{"compound": "Mg3H2Cl4", "system": "(100) surface slab, ~7 Å thick, indexed on the ordered crystal's axes, outermost Cl replaced by I", "method": "DFT (PBE)", "CBM depth below vacuum [eV]": 3.1}
{"compound": "tetragonal RuIrO4", "space_group": "P-421m, No. 113", "method": "r2SCAN meta-GGA", "formation energy from the elements [eV/atom]": -1.1}
{"compound": "orthorhombic Pt2GeSi", "space_group": "Pmma, No. 51", "system": "(100) face, slab thickness = 5.0 Å", "method": "DFT-LDA", "theoretical band gap [eV]": 0.0}
{"compound": "monoclinic Sn2SiGe3", "space_group": "Cm, No. 8", "system": "(010) face, film thickness: 8.4 Å, termination: H", "method": "DFT (PBE)", "CBM depth below vacuum [eV]": 3.2}
{"compound": "orthorhombic Sb2Se3", "space_group": "Pnma, No. 62", "system": "two-dimensional crystal, 1 ML", "method": "PBE+D3(BJ)", "mean nearest-neighbor separation [Å]": 2.719, "vertical height h between the lowest and highest atoms [Å]": 6.298, "lattice parameter a [Å]": 3.992, "b [Å]": 9.645}
{"compound": "mohite (Cu2SnS3)", "system": "(010) face, slab thickness = 17.1 Å", "method": "DFT (PBEsol)", "ionisation energy [eV]": 5.0, "measured": "Cu2SnS3 (Cc): ionisation energy = 5.18 eV (powder, photoemission yield spectroscopy)"}
{"compound": "K4Sn3Si9P12", "space_group": "Pm", "method": "r2SCAN meta-GGA", "remark": "doubtful: it includes the strain energy of another functional's geometry", "formation energy referenced to the Pnma phases of KSn3P3 and KSi3P3 [meV atom⁻¹]": 28.84}
{"compound": "rhombohedral Pt4Bi5P3", "space_group": "R3, No. 146", "method": "PET-OMat-S (machine-learned potential)", "isotropic shear modulus μ (Hill approximation) [GPa]": 36.52, "Hill Young's modulus E_H [GPa]": 98.01, "Γ-point frequency of the computational cell's topmost phonon branch [1/cm]": 288.3, "formation energy referenced to the Pa-3 phases of PtP2 and PtBi2 [meV atom⁻¹]": 130.4, "ν (Hill average)": 0.342, "polycrystalline longitudinal sound velocity [km/s]": 3.567}
{"compound": "CdTe", "space_group": "I-4m2", "system": "In substituting for Cd, under +0.75% of biaxial strain in the (001) plane, 1 in 16", "method": "DFT (PBEsol)", "lattice parameter a [Å]": 4.628, "unit-cell parameter c [Å]": 6.472, "average nearest-neighbor distance at the 4-coordinate dopant site [Å]": 2.913, "ΔV_atom/V_atom [%]": 0.993}
{"compound": "zinc-blende GaN", "system": "(110) face, slab thickness = 20.7 Å", "method": "PET-OMat-S (machine-learned potential)", "E_surf [J/m^2]": 1.8}
{"compound": "tetragonal SrIr2", "space_group": "I41/amd, No. 141", "system": "lanthanum substitutional on strontium, biaxial ε_∥ = -1% on (001), 25% La", "method": "PW91", "DOS near E_F (about ±0.4 eV) [states/eV per atom]": 0.828}
{"compound": "Al2S3", "space_group": "R-3c", "system": "(10-10) surface, 7.0 Å film", "method": "PW91", "ionisation energy [eV]": 6.3}
{"compound": "hcp Fe", "space_group": "P63/mmc", "system": "(10-10) surface, 4.3 Å film", "method": "DFT (PBE)", "remark": "doubtful", "electron work function [eV]": 4.9, "measured": "Fe (Im-3m): work function = 4.67 eV"}
{"compound": "orthorhombic SnSi2O6", "space_group": "C222, No. 21", "method": "r2SCAN meta-GGA", "hole effective mass m_h* harmonically averaged over directions [mₑ]": 1.955}
{"compound": "trigonal SiC", "space_group": "P3m1, No. 156", "system": "nitrogen substitutional on carbon (site 4 of 5), site fraction 1/20", "method": "HSEsol", "theoretical largest energy gap near the Fermi level [eV]": 1.980, "theoretical electronic gap between occupied and empty levels [eV]": 0.000, "measured": "undoped SiC (phase not stated): band gap = 3.26 eV"}
{"compound": "orthorhombic Ni4As3Bi", "space_group": "Imm2, No. 44", "system": "(100) face, slab thickness = 9.2 Å", "method": "DFT-LDA", "remark": "doubtful: it includes the strain energy of another functional's geometry", "E_surf [J/m^2]": 1.1}
{"compound": "FeB-type TiB", "system": "(001) face, slab thickness = 4.5 Å", "method": "DFT (PBEsol)", "electron work function [eV]": 3.9}
{"compound": "Ni3Ga", "system": "(111) surface slab, ≈8 Å thick, Ga → Ge substitution at the outermost Ga sites", "method": "RPBE", "magnetization M [μB/atom]": 0.2}
{"compound": "monoclinic WMo2", "space_group": "C2/m, No. 12", "system": "niobium substitutional on molybdenum (next to 4 Mo and 4 W), site fraction 1/24", "method": "DFT (PBEsol)", "lattice parameter a [Å]": 9.423, "b [Å]": 4.437, "unit-cell parameter c [Å]": 5.440, "average nearest-neighbor distance at the 8-coordinate dopant site [Å]": 2.734, "ΔV_atom/V_atom [%]": 0.361}
{"compound": "calcite CaCO3", "method": "DFT (PBEsol)", "theoretical largest energy gap near the Fermi level [eV]": 4.997, "theoretical electronic gap between occupied and empty levels [eV]": 4.997}
{"compound": "LaIn3", "system": "(111) surface slab, thickness ≈ 8 Å", "method": "rev-vdW-DF2", "electron work function [eV]": 3.7}
{"compound": "bcc Au", "method": "WC", "remark": "doubtful", "DOS near E_F (about ±0.2 eV) [states/eV per atom]": 0.281}
{"compound": "tetragonal Al5PAs4", "space_group": "I-4, No. 82", "system": "(100) face, slab thickness = 17.8 Å", "method": "DFT (PBEsol)", "E_surf [J/m^2]": 1.4}
{"compound": "monoclinic TiNb2N3", "space_group": "P21/m, No. 11", "system": "hafnium substitutional on titanium, site fraction 1/4", "method": "MACE-MPA-0 (machine-learned potential)", "ΔE_sub [eV]": 0.0}